[r2SCAN+SOC] CsAlS2 (space group C2/c): V/N = 31 Å³/atom
[optB86b-vdW] AgCuHf (space group P4/nmm, tetragonal): V/N = 17 Å³/atom
[OFR2] AsIn7N2P4 (space group R3m, rhombohedral) (remark: doubtful: it includes the strain energy of another functional's geometry): formation energy = -0.1 eV per atom
[r2SCAN meta-GGA] monoclinic lanthanum niobate: lowest zone-center optical phonon frequency (negative if imaginary) = 94.33 1/cm, orientationally averaged electronic relative permittivity εr,∞ = 4.420, isotropically averaged refractive index n(λ → ∞) = 2.102; vs experiment: refractive index = 2.087 (at 589 nm, least principal value)
[r2SCAN+D3(BJ)] Rb2PdF6 (space group P-3m1), at 5 GPa: lowest zone-center optical phonon frequency (negative if imaginary) = 105.9 1/cm, orientationally averaged electronic relative permittivity εr,∞ = 2.675, isotropically averaged refractive index n(λ → ∞) = 1.635, Δn (ne − no) = -0.044
[MACE-MPA-0 (machine-learned potential)] CdMnP (space group P4/nmm) (remark: doubtful: it relaxed to a cell whose proportions differ from the given one's by over 8%): G_VRH = 17.60 GPa, modulus of elasticity (Hill average) = 48.94 GPa, elastic stiffness c11 = 131.3 GPa, elastic stiffness c12 = 68.37 GPa, elastic stiffness c13 = 59.94 GPa, elastic stiffness c33 = 72.41 GPa
[vdW-DF3-opt2] La2NaTe4Tl (space group P2/m, monoclinic): V/N = 36 Å³/atom
[DFT (PBEsol)] Pd2VZn (space group P4/mmm, tetragonal), same cell size and shape as VNi2Zn (remark: without LO-TO splitting): highest optical phonon frequency at Γ = 371 1/cm
[MS0] ordered Mg0.5Zn0.5Te (space group Pmc21, orthorhombic) (remark: doubtful: it includes the strain energy of another functional's geometry): formation energy = -0.7 eV per atom
[DFT (PBEsol)] W2IrPt (space group Pmm2): compression modulus = 347 GPa
[r2SCAN meta-GGA] AuCa2Pd (space group Fm-3m, cubic): V/N = 23 Å³/atom
[DFT (PBEsol)] AgF5K2Rb2 (space group C2/m, monoclinic): V/N = 19 Å³/atom
[BEEF-vdW] ZrIrCuZn (space group I-4m2): density of states within about 0.2 eV of the Fermi energy = 0.584 states/eV per atom, ⟨vF⟩ = 3.067 10⁵ m/s
[DFT (PBEsol)] monoclinic hafnium molybdate (space group C2/c, monoclinic), +1.5% [100] uniaxial strain: lowest zone-center optical phonon frequency (negative if imaginary) = 61.64 1/cm
[HSE06 hybrid DFT] As2B2GaN (space group P3m1, trigonal), pressurized to 1.5 GPa: length of lattice vector a = 3.308 Å, unit cell dimension c = 8.163 Å, crystallographic density Dx = 5.479 g/cm^3, average distance from each atom to its closest neighbor = 1.875 Å, minimum first-shell coordination distance d_min of N = 1.559 Å, longest N bond length in the first coordination shell = 1.559 Å
[DFT (PBEsol)] Al5CoMo (space group P4/mmm, tetragonal): V/N = 15 Å³/atom
[MACE-MPA-0 (machine-learned potential)] Mo7Rh (space group P4/mmm): lowest zone-center optical phonon frequency (negative if imaginary) = 50.84 1/cm
[rev-vdW-DF2] magnesium gallium selenide (MgGa2Se4) (space group R-3m, rhombohedral): calculated direct gap Eg,dir = 0.169 eV; vs experiment: band gap = 2.2 eV (290 K, optical absorption)
[HSE06 hybrid DFT] C4Si3Ti (space group R3m, rhombohedral): calculated direct gap Eg,dir = 2.339 eV
[HSE03] SnZrSiGeO7 (space group P1): calculated band gap = 3.9 eV
[r2SCAN+rVV10] CdHg4S3Te2 (space group R3m, rhombohedral): V/N = 29 Å³/atom
[HSE03] γ-MoC (space group P-6m2): density of states within about 0.2 eV of the Fermi energy = 0.169 states/eV per atom, ⟨vF⟩ = 6.164 10⁵ m/s
[r2SCAN+D3(BJ)] Ba2BrInO3 (space group P4/nmm, tetragonal), +1% isotropic strain within the (001) plane: calculated direct gap Eg,dir = 2.956 eV
[vdW-DF-cx] Al6CaPd (space group P4/mmm, tetragonal): density of states within about 0.2 eV of the Fermi energy = 0.295 states/eV per atom